Computed values

1. Bi2 S1 Se2 (No. 166): optB86b-vdW cell volume per atom 27.8 A^3/atom
2. L12 ZrAl3 (Pm-3m), at 12 GPa: EAM (force field) cell volume per atom 16.4 A^3/atom; vs observed: ZrAl3 (I4/mmm) at ambient pressure: volume = 17.34 Å³/atom (diffraction)
3. ordered RhCd0.5Zn1.5 (No. 65): r2SCAN cell volume per atom 14.4 A^3/atom
4. Mg1 Sc2 Se4 (No. 166): r²SCAN+D3(BJ) cell volume per atom 27.2 A^3/atom